DFT results

| crystal | space group | system | experiment | theory | remark | result |
|---|---|---|---|---|---|---|
| In2Ga6P6SbAs | No. 1 | - | - | r²SCAN | - | volumetric mass density 4.681 g/cc; mean NN distance 2.400 Å; unit cell dimension a 6.957 Å; cell length b 8.011 Å; length of lattice vector c 8.025 Å; average distance between As and its 4 nearest neighbours 2.478 Å |
| HfS2 (hafnium disulfide) | No. 122 | (1 1 0) facet, 5.8-Å-thick slab | - | PBE0@PBE | doubtful: the cells may differ in a second way, such as a distortion that only some of them made, so their differences needn't come from the stated change | electron affinity 3.88 eV |
| rutile germanium dioxide | No. 136 | neutral H interstitial, Ge-rich case, periodic cell with 24 atoms | - | r²SCAN | - | ΔE_f 2.38 eV |
| SnHfO3 | No. 148 | - | - | rev-vdW-DF2 | - | calculated band gap E_g 2.30 eV |
| SnPtS4 | No. 10 | 2D sheet, 2L | - | HSE06@PBE | - | calculated band gap E_g 2.03 eV |
| ThCu2 | No. 191 | - | a = 4.383, c = 3.496 Å (C32) | r²SCAN | - | unit cell dimension a 4.364 Å; length of lattice vector c 3.487 Å; volumetric mass density 10.37 g/cc; mean NN distance 2.701 Å; minimum distance between any two atoms 2.519 Å |
| YB2C2 | P4/mbm | neutral C vacancy, 40-atom cell | - | PBEsol | - | density of states within about 0.4 eV of the Fermi energy 0.176 states/eV per atom |
| AgCu | No. 12 | - | - | MACE-MPA-0 (machine-learned potential) | - | volume per atom 15.1 A^3/atom |
| W2MoTaN4 | P3m1 | (11-20) surface, 7.2 Å film | - | r²SCAN | - | density of states within about 0.2 eV of the Fermi energy 0.555 states/eV per atom |
| BiVC2 | No. 186 | 2D sheet, 2L | - | PBE+D3(BJ) | doubtful | work function 5.72 eV |
| Be3ZnS2Te2 | R3m | (11-20) surface, 9.6 Å film | - | PBE | - | mean NN distance 2.223 Å; height difference between the highest and lowest nuclei in the film 8.424 Å; minimum distance between any two atoms 2.018 Å |
| AgZn2 | P63/mmc | Ga substituting for Zn (6-fold site), 4.17% Ga | - | PBEsol | doubtful: the k-mesh, or the interpolation on it, may be too coarse | density of states within about 0.4 eV of the Fermi energy 0.189 states/eV per atom |
| Ga5Al2As3Sb4 | No. 160 | Te substitutional on Sb (site 1 of 4), 25% Te doping | - | PBE | doubtful | length of lattice vector c 74.56 Å; average distance from the impurity site to the 4 nearest atoms 2.824 Å; relative change in volume per atom 2.706 % |
| 1T-tantalum disulfide | - | 2D sheet, 4L | TaS2 (P-3m1): work function 5.2 eV | r²SCAN | - | work function 5.16 eV |
| hcp yttrium(10-10) surface | - | 12.5-Å-thick slab | - | LDA | - | density of states within about 0.2 eV of the Fermi energy 1.982 states/eV per atom |
| Na3N | P6/mmm | (11-20) surface, 6.6 Å film | - | PBEsol | - | surface energy γ 0.42 J m⁻² |
| Si3GeO8 | No. 5 | - | - | PBE | - | volume per atom 15.4 A^3/atom |
| ZnBi(0 1 0) surface | No. 61 | 4.1-Å-thick slab | - | PBE | - | ionization energy 4.27 eV |
| CsKTeCl6 | No. 216 | neutral Cs vacancy, 36-atom simulation cell | - | PBE | - | highest spin moment of any atom 0.031 Bohr magnetons |
| Hf3S5Te | - | neutral S vacancy (site 4 of 5) in a sheet, 27-atom supercell, referenced to the pure elements | - | RPBE | doubtful: it includes the strain energy of another functional's geometry | ΔE_f 3.60 eV |
| AuAlAsBr(0 1 0) surface | No. 9 | 22.8-Å-thick slab | - | r2SCAN+D4 | - | electron affinity 3.46 eV |
| Ca6AuMg(0 1 0) surface | No. 12 | 8.7-Å-thick slab | - | PET-OMAD-S (machine-learned potential) | - | surface energy γ 0.30 J m⁻² |
| BaGe3(10-11) surface | No. 194 | 11.5-Å-thick slab | - | PBE | doubtful: it includes the strain energy of another functional's geometry | surface energy γ 0.41 J m⁻² |
| SrPbGe2O6 | No. 123 | neutral O vacancy (site 1 of 2), 30-atom simulation cell | - | PBEsol | - | average displacement of first-nearest-neighbor atoms away from the defect site -0.004 Å; maximum host-atom displacement 0.235 Å |
| NbMoCN | No. 156 | B substitutional on C, 1/9 substitution | - | SevenNet-l3i5 (machine-learned potential) | - | substitution energy E_sub -0.58 eV |
| PtSSe | P21/m | sheet, 2 layers | - | LDA | - | calculated direct band gap 0.889 eV |
| Zr2TiSnS5Se3 | - | sheet | - | PBE | doubtful | work function 5.87 eV |
| Hf2SSe2Te | P3m1 | neutral S vacancy, 24-atom cell | - | revPBE+SOC | doubtful | density of states within about 0.4 eV of the Fermi energy 0.382 states/eV per atom |
| Ta (tantalum) | No. 223 | (0 0 1) facet, 8.5-Å-thick slab | Ta (Im-3m): mean surface energy 2.5 J/m² (at the melting point) | PBEsol | - | surface energy γ 2.97 J m⁻² |
| orthorhombic TaNi3(1 0 0) surface | - | 8.4-Å-thick slab | - | vdW-DF-cx | doubtful: it includes the strain energy of another functional's geometry | surface energy γ 2.99 J m⁻² |
| GaAl3As4 | P-4m2 | Ni substituting for Ga, 1 in 4 | - | PBE | - | unit cell dimension a 4.048 Å; length of lattice vector c 11.43 Å; average distance from the impurity site to the 4 nearest atoms 2.353 Å; relative change in volume per atom -1.173 % |
| NbCrGe(10-10) surface | No. 189 | 5.8-Å-thick slab | - | PBEsol | doubtful | surface energy γ 2.78 J m⁻² |